Simulation summary

formula, space group, system, theory, volume [Å³ per atom], experiment
mercury indium selenide, P-42m, -, DFT (PBEsol), 28.3, HgIn2Se4 (I-4): volume 28.00 Å³/atom (diffraction)
Zn2Hg4Se3S3, P1, -, DFT (PBEsol), 24.7, -
CdGa4Bi4Te, R3m, +1.5% (11-20) biaxial strain, r2SCAN meta-GGA, 33.4, -
Ta6Cd3Ag, Amm2, -, WC, 18.3, -
Pb3Ge2S2Se3, R3m, -, HSE06 hybrid DFT, 25.7, -
Zn2Ni3Si, R-3m, -, r2SCAN+rVV10, 11.8, -
Ga5Al2P3Sb4, R3m, 6 GPa, HSE06 hybrid DFT, 23.3, -
AsSeCl, P63mc, -, r2SCAN+D3(BJ), 23.9, -
YScHf2Ag2, P-1, -, r2SCAN meta-GGA, 22.0, -
TiWTaC3, P3m1, -, N12, 10.1, -
BaMg2P2, I4/mmm, -, DFT (PBEsol), 23.3, -
Na3LiSr2O4, Cm, +1% (100) biaxial strain, MACE-MPA-0+D3(BJ) (machine-learned potential), 14.7, -
Cs2TiI6, Fm-3m, -, r2SCAN meta-GGA, 43.8, -
Al4PBiSb2, P-4m2, -, PET-OMat-S (machine-learned potential), 28.3, -
Cu2AlInSeSTe2, P1, -, PBE0, 25.4, -
RaSnF6, R-3, 12 GPa, PET-MAD-S 1.6 (machine-learned potential), 13.0, -
10H-silicon carbide, P3m1, -, OFR2, 10.4, volume 10.34 Å³/atom (diffraction)
Ru2Rh, C2/c, -, PET-OMat-S (machine-learned potential), 13.8, -
CoPdNi4, P3m1, uniaxial [11-20] strain of -1.2%, PET-OMat-S (machine-learned potential), 11.6, -
TiGeSi2O8, Immm, -, SevenNet-l3i5 (machine-learned potential), 9.0, -
Ag3VTe4, P-43m, -, HISS, 34.5, -
Ag3InSb2, I4/mmm, -, rev-vdW-DF2, 23.9, -
molybdenum mononitride, P63/mmc, uniaxial [0001] strain of -0.5%, MACE-MPA-0 (machine-learned potential), 9.9, unstrained MoN (P63mc): volume 10.01 Å³/atom (diffraction)
Zr3Pd4As4, I-42m, -, HSE06 hybrid DFT, 20.1, -
Sr4AuGa, P4/mmm, -, WC, 34.7, -
RhGaS, Pmn21, -, HISS, 16.0, -
MgIrZn2, I-4m2, -, PET-OMat-S (machine-learned potential), 14.9, -
Rh2Ga2Sn, P-3m1, -, DFT (PBEsol), 16.8, -
Cu2P, Fm-3m, -, r2SCAN-L, 13.7, -
MgTiAuAg, F-43m, -, TM, 16.9, -
Zn3MoO6, R-3, -, PET-OMat-S (machine-learned potential), 11.5, -
NiO2F, C2221, -, r2SCAN meta-GGA, 9.3, -